Simulation summary

Q: What does DFT (PBEsol) give for ScKGeBr3Cl3 (space group P1) (remark: doubtful)?
A: The directional harmonic mean hole mass ⟨1/mh*⟩⁻¹ is 2.631 m₀.

Q: What does MS-B86bl give for InAu2Y3 (space group P4/mmm) (+1% (100) biaxial strain)?
A: The density of states N(E) averaged over approximately EF ± 0.2 eV is 0.584 states/eV per atom, the strain energy is 1.709 meV per atom and the mean in-plane stress σ∥ (positive = tensile) is 1.088 GPa.

Experiment gives SbF3 (Ama2) at ambient pressure a volume of 16.76 Å³/atom (diffraction).
Q: What does rVV10 give for antimony trifluoride (space group Ama2) (at 2 GPa) (remark: doubtful: it relaxed to a cell whose proportions differ from the given one's by over 8%)?
A: The volume per atom is 14.5 Å^3/atom.

Q: What does r2SCAN+D3(BJ) give for SrSc2O4 (space group C2/m) (remark: without LO-TO splitting)?
A: The highest-frequency Γ mode without LO–TO splitting is 717 cm-1.

Q: What does DFT (PBEsol) give for ZnMg2O3 (space group I4/mmm) (uniaxial [110] strain of +1.2%)?
A: The strain energy is 0.811 meV per atom and the uniaxial normal stress (compression negative) is 2.422 GPa.

Task: estimate the DFT (PBEsol) result for Cd3SnSe4 (space group I-42m) (+2% uniaxial strain along [100], other dimensions held) (remark: without LO-TO splitting).
Answer: highest-frequency Γ mode without LO–TO splitting 169 cm-1

Task: estimate the N12 result for Zn3BeS4 (space group P-43m) (uniaxial [001] strain of +0.8%).
Answer: mean clamped-ion dielectric constant 5.340, long-wavelength index of refraction (isotropic average) 2.311 and extraordinary minus ordinary refractive index 0.009

Task: estimate the PET-MAD-S 1.6 (machine-learned potential) result for AlSc3Mg2O8 (space group R-3m).
Answer: G_VRH 84.55 GPa, Hill Young's modulus EH 215.9 GPa, maximum zone-centre vibrational frequency of the computational cell 661.3 cm-1, ΔH_mix relative to MgAl2O4 (Fd-3m) and MgSc2O4 (Fd-3m) 39.94 meV per atom, VRH Poisson's ratio 0.277 and longitudinal sound speed in the polycrystalline material 8.786 km s⁻¹

Q: What does MS2 give for AlW4C (space group I422)?
A: The density of states N(E) averaged over approximately EF ± 0.4 eV is 0.591 states/eV per atom.

Q: What does PET-MAD-S 1.6 (machine-learned potential) give for Al2La2Ca (space group Cmmm) (remark: without LO-TO splitting)?
A: The highest-frequency Γ mode without LO–TO splitting is 304 cm-1.

Task: estimate the GLLB-SC result for magnesium boron nitride (space group P4/mmm) (remark: doubtful).
Answer: directional harmonic mean hole mass ⟨1/mh*⟩⁻¹ 1.127 m₀

Task: estimate the r2SCAN+D3(BJ) result for ordered Zr0.5Ti0.5SeTe (space group P3m1) (uniaxial [11-20] strain of +1%).
Answer: density of states N(E) averaged over approximately EF ± 0.2 eV 0.273 states/eV per atom, strain energy 0.651 meV per atom and uniaxial normal stress (compression negative) 0.839 GPa